DFT results

1. rhombohedral AlBiS3 in R3c, external pressure of 1 GPa: HSE calculated band gap 1.99 eV
2. orthorhombic GeO8Si3 in Cmmm, under biaxial strain of +1.6% in the (001) plane: HSE calculated band gap 5.79 eV
3. HfTiSiGeO8 in Imm2: SevenNet-0 (machine-learned potential) shear modulus (VRH average) 113.4 GPa, VRH-averaged elastic modulus E 290.5 GPa, Poisson's ratio νH in the Hill approximation 0.281, longitudinal sound speed in the polycrystalline material 7.787 km/s, transverse elastic wave velocity in the polycrystal 4.299 km/s, elastic Debye temperature θD 656.3 K
4. cubic NRu4 in Pm-3m, constrained to the Fe4N lattice: PET-OMat-S (machine-learned potential) minimum optical phonon frequency ω_min at the Γ point (imaginary modes negative) -148.3 1/cm
5. rhombohedral C3Ge4Si4Sn3 in R3m: r2SCAN+rVV10 unit-cell edge length a 3.299 Å, c-axis lattice parameter 81.52 Å, ρ_calc 5.155 g/cm³, nearest-neighbor distance averaged over all atoms 2.211 Å
6. CInNb2 MAX phase: r²SCAN mean atomic volume 15.8 Å³ per atom
7. orthorhombic CaHf2O6Pb in Pmm2, external pressure of 6 GPa: GGA-PBEsol unit-cell edge length a 4.022 Å, lattice constant b 5.701 Å, c-axis lattice parameter 5.814 Å, ρ_calc 8.724 g/cm³, nearest-neighbor distance averaged over all atoms 2.067 Å, average distance from the Pb site to its 12 nearest neighbors 2.903 Å
8. sulvanite-type Cu3S4Ta in P-43m: GGA-PBEsol Poisson's ratio νH in the Hill approximation 0.249, longitudinal sound speed in the polycrystalline material 3.989 km/s, transverse elastic wave velocity in the polycrystal 2.307 km/s, elastic Debye temperature θD 280.4 K
9. tetragonal MnNV in I-4m2: MACE-MPA-0 (machine-learned potential) mean atomic volume 9.9 Å³ per atom
10. orthorhombic ZnGeN2 in Pna21: GGA-PBE ρ_calc 5.853 g/cm³, nearest-neighbor distance averaged over all atoms 1.924 Å, unit-cell edge length a 5.518 Å, lattice constant b 6.500 Å, c-axis lattice parameter 5.254 Å, average distance from the Ge site to its 4 nearest neighbors 1.890 Å [expt.: a = 5.467, b = 6.446, c = 5.191 Å (powder XRD, on the paper's own axes)]
11. hexagonal PTa in P-6m2, under biaxial strain of -1.5% in the (11-20) plane: PET-OMat-S (machine-learned potential) mean atomic volume 15.7 Å³ per atom
12. CoCu4 in P-1: GGA-PBEsol mean atomic volume 11.1 Å³ per atom
13. trigonal Ge13Pb3 in P3m1: GGA-PBEsol (remark: doubtful: it includes the strain energy of another functional's geometry) enthalpy of formation 0.17 eV/atom
14. orthorhombic B2FeNi in Amm2, +1.5% [001]/[010] shear strain: WC magnetic moment per atom 0.23 μB per atom
15. hexagonal SZn in P6_3mc, initialized in form 1 of P63mc: GGA-PBEsol unit-cell edge length a 3.789 Å, c-axis lattice parameter 49.52 Å, ρ_calc 4.205 g/cm³, nearest-neighbor distance averaged over all atoms 2.320 Å, shortest distance between zinc and a neighbouring atom 2.319 Å [expt.: a = 3.82, c = 50.08 Å (16-layer polytype, diffraction); SZn (α (hexagonal), P63mc): density = 4.09 g/cm³ (theoretical density)]
16. tetragonal Al2C2Ti3Y3 in P4mm, under biaxial strain of +3% in the (100) plane: GGA-PBE c-axis lattice parameter 9.398 Å, ρ_calc 4.144 g/cm³, nearest-neighbor distance averaged over all atoms 2.377 Å, minimum first-shell coordination distance d_min of Y 2.255 Å, distance from yttrium to the furthest atom in its first coordination sphere 2.343 Å, strain perpendicular to the (100) plane -1.730 %
17. L12 NbZn3: optB88-vdW second-order elastic constant C44 83.70 GPa, Poisson's ratio νH in the Hill approximation 0.259, longitudinal sound speed in the polycrystalline material 5.229 km/s, transverse elastic wave velocity in the polycrystal 2.982 km/s, elastic Debye temperature θD 396.5 K
18. wurtzite BN, uniaxial [0001] strain of +3%: r²SCAN (remark: without LO-TO splitting) highest phonon wavenumber at q = 0 (without LO–TO splitting) 1123 1/cm [expt.: unstrained BN (hexagonal, AA' stacking, P63/mmc): highest zone-centre phonon = 1366 cm⁻¹ (Raman spectroscopy)]
19. hexagonal BP in P6_3/mmc: vdW-DF2 mean atomic volume 17.8 Å³ per atom [expt.: BP (F-43m): volume = 11.77 Å³/atom (diffraction)]
20. Ti2CdN2 in P4mm, at 10 GPa: GGA-PBE mean atomic volume 15.1 Å³ per atom
21. monoclinic N8TeWZn6 in Pm, uniaxial [001] strain of -2.4%: GGA-PBE calculated band gap 1.18 eV
22. tetragonal CoSn8Y2 in P4/mmm: SevenNet-0 (machine-learned potential) (remark: without LO-TO splitting) highest phonon wavenumber at q = 0 (without LO–TO splitting) 164 1/cm
23. tetragonal AuGa3La in I-4m2: GGA-PBE density of states N(E) averaged over approximately EF ± 0.2 eV 0.263 states/eV per atom
24. rhombohedral C2GeIn4 in R3m, external pressure of 4 GPa: rev-vdW-DF2 unit-cell edge length a 3.496 Å, c-axis lattice parameter 38.45 Å, ρ_calc 6.806 g/cm³, nearest-neighbor distance averaged over all atoms 2.400 Å, minimum first-shell coordination distance d_min of C 2.138 Å, distance from carbon to the furthest atom in its first coordination sphere 2.362 Å